First-principles data

ZnSiCl$_{6}$ (space group R$\bar{3}$) was studied in HSE06@PBE, where its calculated largest energy gap near the Fermi level equals 3.599 eV and its calculated E$_{LUMO}$ − E$_{HOMO}$ equals 3.599 eV.

Sn$_{3}$S$_{2}$Se$_{4}$ (space group P$\bar{3}$m1) was studied in HSEsol, where its calculated largest energy gap near the Fermi level equals 1.104 eV and its calculated E$_{LUMO}$ − E$_{HOMO}$ equals 1.104 eV.

Sn substituting for Si (site 2 of 8) in GeSi2 (space group P1) (1 in 16) was studied in HSE06@PBE, where its calculated largest energy gap near the Fermi level equals 0.915 eV and its calculated E$_{LUMO}$ − E$_{HOMO}$ equals 0.915 eV.

The neutral point defect Va$_{Ca}$ in K$_{3}$Ca$_{2}$SbO$_{6}$ (space group Fddd) (periodic cell with 24 atoms) was studied in DFT-PBEsol, where its calculated largest energy gap near the Fermi level equals 2.771 eV and its calculated E$_{LUMO}$ − E$_{HOMO}$ equals 0.000 eV.

Within PW91, β-NbNO is found to have a calculated largest energy gap near the Fermi level of 1.542 eV and a calculated E$_{LUMO}$ − E$_{HOMO}$ of 1.542 eV. In experiments on NbNO (P21/c), the band gap is 2.1 eV (film).

InGaSe$_{2}$ (space group P$\bar{3}$m1) was studied in HSE03, where its calculated largest energy gap near the Fermi level equals 1.145 eV and its calculated E$_{LUMO}$ − E$_{HOMO}$ equals 1.145 eV.

SnSi$_{2}$Ge$_{3}$ (space group I$\bar{4}$m2) was studied in DFT-HSE06, where its calculated largest energy gap near the Fermi level equals 0.770 eV and its calculated E$_{LUMO}$ − E$_{HOMO}$ equals 0.770 eV.

The point defect S$_{P}$ in Na3As-type trilithium phosphide (1 in every 6 substituted) was studied in DFT-HSE06 (remark: doubtful), where its calculated largest energy gap near the Fermi level equals 1.097 eV, its cell spin magnetic moment equals 0.500 μB and its largest local magnetic moment (spin contribution) equals 0.009 μB.

Ti$_{12}$Si$_{12}$C$_{23}$As (space group P3m1) was studied in HSE06+D3(BJ) (remark: doubtful: the moment doesn't fit the electron count, so bands are partly filled on this k-mesh), where its calculated largest energy gap near the Fermi level equals 1.034 eV, its calculated E$_{LUMO}$ − E$_{HOMO}$ equals 0.000 eV and its largest local magnetic moment (spin contribution) equals 0.086 μB.

Li$_{3}$GaAl$_{2}$O$_{6}$ (space group C2/m) was studied in PBE+D3, where its calculated largest energy gap near the Fermi level equals 5.170 eV and its calculated E$_{LUMO}$ − E$_{HOMO}$ equals 5.170 eV.

A neutral H interstitial in Hf3ZrO8 (space group I-42m) (24-atom cell) was studied in DFT-PBE, where its calculated largest energy gap near the Fermi level equals 3.808 eV and its calculated E$_{LUMO}$ − E$_{HOMO}$ equals 0.000 eV.

Within PBE0@PBE, the neutral point defect Si$_{i}$ in SnSi$_{3}$O$_{8}$ (space group C2) (periodic cell with 24 atoms) is found to have a calculated largest energy gap near the Fermi level of 3.598 eV and a calculated E$_{LUMO}$ − E$_{HOMO}$ of 3.598 eV.

The point defect Ca$_{Sc}$ in RbScO$_{2}$ (space group P6$_{3}$/mmc) (12.5% Ca doping, -4.5% biaxial strain in the (0001) plane) was studied in DFT-r2SCAN, where its calculated largest energy gap near the Fermi level equals 3.892 eV and its calculated E$_{LUMO}$ − E$_{HOMO}$ equals 0.000 eV.

CdZnSe$_{2}$ (space group Pmc2$_{1}$) was studied in HSE03, where its calculated largest energy gap near the Fermi level equals 1.604 eV and its calculated E$_{LUMO}$ − E$_{HOMO}$ equals 1.604 eV. When CdZnSe2 (alloy, F-43m) is measured, the band gap is 2.1 eV (experimental value quoted from Adachi's 2009 compilation).

Bi substituting for Ge (site 5 of 5) in SiGe5N8 (space group Pm) (1 in 10) was studied in DFT-r2SCAN (remark: doubtful: the moment doesn't fit the electron count, so bands are partly filled on this k-mesh), where its calculated largest energy gap near the Fermi level equals 0.909 eV and its calculated E$_{LUMO}$ − E$_{HOMO}$ equals 0.000 eV.

Within HSE06@PBE, lanthanum yttriate (LaYO$_{3}$) (space group P$\bar{3}$m1) is found to have a calculated largest energy gap near the Fermi level of 5.718 eV and a calculated E$_{LUMO}$ − E$_{HOMO}$ of 5.718 eV.

Within WC, the neutral point defect Va$_{O}$ (next to 1 Al and 3 Sc) in ScZnAlO$_{4}$ (space group R3m) (biaxially strained by -3% in the (0001) plane (ordered-cell indices), supercell of 28 atoms) is found to have a calculated largest energy gap near the Fermi level of 1.997 eV and a calculated E$_{LUMO}$ − E$_{HOMO}$ of 0.703 eV.

WMoSSe$_{3}$ (space group Cm) was studied in rev-vdW-DF2, where its calculated largest energy gap near the Fermi level equals 0.798 eV and its calculated E$_{LUMO}$ − E$_{HOMO}$ equals 0.798 eV.

The neutral point defect Se$_{Pt}$ in a sheet of SnPtTeSSe$_{2}$ (periodic cell with 36 atoms) was studied in DFT-r2SCAN, where its calculated largest energy gap near the Fermi level equals 1.278 eV and its calculated E$_{LUMO}$ − E$_{HOMO}$ equals 1.278 eV.

Within SCAN, Mg$_{2}$CdZnO$_{4}$ (space group Pm) (biaxially strained by +0.8% in the ordered crystal's own (001) plane) is found to have a calculated largest energy gap near the Fermi level of 1.629 eV and a calculated E$_{LUMO}$ − E$_{HOMO}$ of 1.629 eV.

bismuth oxyselenide (Bi$_{2}$O$_{2}$Se) (space group I4/mmm) was studied in r2SCAN+D4, where its calculated largest energy gap near the Fermi level equals 0.819 eV and its calculated E$_{LUMO}$ − E$_{HOMO}$ equals 0.819 eV.

Al$_{2}$AsP (space group P3m1) was studied in HSE06@PBE, where its calculated largest energy gap near the Fermi level equals 1.913 eV and its calculated E$_{LUMO}$ − E$_{HOMO}$ equals 1.913 eV.

Within DFT-PBE, the neutral point defect S$_{Se}$ in Zn$_{3}$S$_{2}$Se (space group Cm) (biaxial ε$_{∥}$ = +1.2% in (11$\bar{2}$0) ({110} in cubic indices), 24 atoms/cell) is found to have a calculated largest energy gap near the Fermi level of 1.381 eV and a calculated E$_{LUMO}$ − E$_{HOMO}$ of 1.381 eV.

A neutral Hf-on-Zr antisite in HfZrO4 (space group P-421m) (24-atom cell) was studied in DFT-r2SCAN, where its calculated largest energy gap near the Fermi level equals 4.380 eV and its calculated E$_{LUMO}$ − E$_{HOMO}$ equals 4.380 eV.